PET-OMat-S (machine-learned potential) gives orthorhombic In2LiNaSe4 (#20) an incompressibility of 25 GPa.

DFT (PBE) gives fcc iridium (#225) an incompressibility of 353 GPa. Measurements on it find a bulk modulus of 371 GPa (polycrystal, 298 K).

DFT (r2SCAN) predicts that hexagonal AlGaIn2S6 (#187) has an incompressibility of 85 GPa.

DFT (PBEsol) predicts that cubic Ca3GeO (#221) (on the lattice of Ca3PbO) has an incompressibility of 44 GPa.

DFT (PBEsol) gives cubic Ag2S (silver(I) sulfide) (#225) (remark: doubtful) an incompressibility of 82 GPa.

SevenNet-0 (machine-learned potential) predicts that rhombohedral Pb2SSe (#166) has an incompressibility of 45 GPa.

DFT-LDA predicts that rock salt zirconium mononitride (#225) (at 10 GPa) has an incompressibility of 326 GPa. Measurements on ZrN (Fm-3m) at ambient pressure find a bulk modulus of 248 GPa.

PET-OMat-S (machine-learned potential) gives orthorhombic AgCoZr2 (#38) an incompressibility of 110 GPa.

SevenNet-l3i5+D3(BJ) (machine-learned potential) gives tetragonal BiScO4 (#82) an incompressibility of 10 GPa.

EAM (force field) gives rhombohedral NiCoFe2 (#160) an incompressibility of 140 GPa.

DFT-LDA gives trigonal Sb2S3 (antimony(III) sulfide) (#164) an incompressibility of 43 GPa. Measurements on Sb2S3 (Pnma) find a bulk modulus of 27.2 GPa (300 K, synchrotron powder XRD).

r²SCAN+D3(BJ) predicts that monoclinic ZnCdCl4 (#12) has an incompressibility of 25 GPa.

SevenNet-l3i5 (machine-learned potential) predicts that BiRuO3 (R3m) has an incompressibility of 109 GPa.

DFT (PBE) predicts that orthorhombic Ga2InP3 (#44) has an incompressibility of 70 GPa.

DFT (PBEsol) predicts that L12 Rh3Th has an incompressibility of 195 GPa.

DFT (PBE) predicts that CsCl-type CdSc has an incompressibility of 67 GPa.

PET-OMAD-S (machine-learned potential) predicts that rhombohedral BiPbLi2Ca4 (#166) has an incompressibility of 28 GPa.

MACE-MPA-0 (machine-learned potential) predicts that cubic Pb3NP (#221) (remark: doubtful: the cell is unstable against strain in DFT) has an incompressibility of 47 GPa.

DFT-LDA predicts that cubic Bi2O3 (bismuth trioxide) (#227) has an incompressibility of 54 GPa. Experimentally, Bi2O3 (alpha, monoclinic, P21/c) has a bulk modulus of 85.4 GPa (powder, 300 K, high-pressure synchrotron XRD).

SevenNet-l3i5 (machine-learned potential) predicts that tetragonal Hf2BaSrO6 (#123) (on the lattice of SrPbHf2O6) has an incompressibility of 172 GPa.

PET-MAD-S 1.6 (machine-learned potential) gives monoclinic AlY3Sc3N7 (#8) an incompressibility of 161 GPa.

DFT (PBE) predicts that cubic GeSb (germanium antimonide) (#225) has an incompressibility of 59 GPa.

MACE-MPA-0 (machine-learned potential) gives trigonal Cr2Zr3HfN6 (#164) an incompressibility of 202 GPa.

SevenNet-l3i5 (machine-learned potential) predicts that Al2PAs (R3m) has an incompressibility of 77 GPa.

PET-MAD-S 1.6 (machine-learned potential) gives Ta4CN (P312) an incompressibility of 254 GPa.

PET-MAD-S 1.6 (machine-learned potential) predicts that monoclinic InSc5N6 (#10) has an incompressibility of 192 GPa.

SevenNet-l3i5 (machine-learned potential) gives trigonal SnIn6AlZr10 (#162) an incompressibility of 96 GPa.

MACE-MPA-0 (machine-learned potential) predicts that rhombohedral BiLi6RbO6 (#166) has an incompressibility of 89 GPa.

DFT-LDA predicts that trigonal Hg6S2Se3Te (#156) has an incompressibility of 57 GPa.

PET-OMAD-S (machine-learned potential) predicts that trigonal Au2InSb3 (#156) has an incompressibility of 56 GPa.

GFN1-xTB (tight binding) predicts that hexagonal SiSn (#186) has an incompressibility of 64 GPa.

SevenNet-l3i5+D3(BJ) (machine-learned potential) gives wurtzite zinc(II) oxide (#186) an incompressibility of 138 GPa. Measurements on ZnO (P63mc) find a bulk modulus of 142.6 GPa (wurtzite).